DFT results

ScPb2NbO6 in Pmm2
functional: HSEsol
computed band gap: 3.43 eV
expt.: ScPb2NbO6 (alloy, Pm-3m): band gap = 3.2 eV (optical absorption edge)

zinc blende boron monoarsenide, -0.5% biaxial strain parallel to (001)
functional: GFN1-xTB (tight binding)
computed band gap: 1.19 eV
expt.: unstrained BAs (zincblende, F-43m): band gap = 1.83 eV (single crystal, UV-Vis transmission)

HfZrGe2O8 in P422, +2.4% biaxial strain parallel to (001)
functional: GGA-PBEsol
computed band gap: 3.32 eV

hexagonal tungstia in P6/mmm
functional: HSE06@PBE
computed band gap: 2.20 eV
expt.: WO3 (P6/mmm): band gap = 2.81 eV (nanostructure, UV-vis diffuse reflectance)

SnGe8Si in Cm
functional: GFN1-xTB (tight binding)
computed band gap: 0.00 eV

Ag2GaAlS4 in I-4, +0.8% biaxial strain in the (001) plane
functional: GGA-PBEsol
computed band gap: 1.37 eV

lead(II) zirconate in Amm2, +1% biaxial strain parallel to (010)
functional: DFT-LDA
computed band gap: 2.61 eV

TiMoCN in P3m1, uniaxial strain ε = +1% along [1-100]
functional: GGA-PBE
computed band gap: 0.00 eV

Ga2AlAs3 in P3m1
functional: GW (G0W0 from PBE)
computed band gap: 1.56 eV

cubic SrZrO3 in Pm-3m, at 5 GPa, started as Pmmm
functional: DFT-LDA
computed band gap: 3.20 eV

InGa2AlAs4 in R3m, -3% uniaxial strain along [0001]
functional: HSEsol
computed band gap: 0.84 eV

Ge9Si7 in Pm
functional: HSE
computed band gap: 0.85 eV

BaSrZr2O6 in Amm2, uniaxial strain ε = -1.2% along [001]
functional: r²SCAN
remark: doubtful
computed band gap: 3.75 eV

Pb2ZrSnO6 in Pmm2, +1% biaxial strain parallel to (001)
functional: HSE06@PBE
computed band gap: 3.42 eV

cubic perovskite SrNbO3 in Pm-3m, at 5 GPa
functional: r²SCAN+SOC
computed band gap: 0.00 eV

AlInGa4P4As2 in Cm, +2% biaxial strain parallel to (100)
functional: HSE
computed band gap: 1.69 eV

PbCaHfZrO6 in F-43m
functional: HSE06@PBE
computed band gap: 4.60 eV

Pb3ZrNb2O9 in P4mm
functional: GGA-PBEsol
computed band gap: 0.00 eV

GaAl2N3 in P63mc
functional: PBE+D3(BJ)
computed band gap: 3.35 eV
expt.: GaAl2N3 (alloy, P63mc): band gap = 4.87 eV (film, optical transmittance and reflectance)

Li3Ag2F5 in Immm, -1.6% biaxial strain parallel to (001)
functional: PBEsol+D3(BJ)
computed band gap: 0.72 eV

tetragonal BaTiO3 in P4mm, -2.4% biaxial strain in the (110) plane
functional: GW (G0W0 from PBEsol)
computed band gap: 3.40 eV
expt.: BaTiO3 (P4mm): band gap = 3.2 eV (undoped)

famatinite Cu3SbS4, +3% biaxial strain parallel to (100)
functional: GGA-PBEsol
computed band gap: 0.00 eV
expt.: unstrained Cu3SbS4 (famatinite, I-42m): band gap = 0.74 eV (298 K)

Li3BiS3 in R3c, at the lattice parameters of Li3BiSe3
functional: PBE0
computed band gap: 4.04 eV

diniobium pentoxide in P2/m
functional: HSE06@PBE
computed band gap: 3.58 eV
expt.: band gap = 3.1 eV (monoclinic, powder, diffuse reflectance spectroscopy)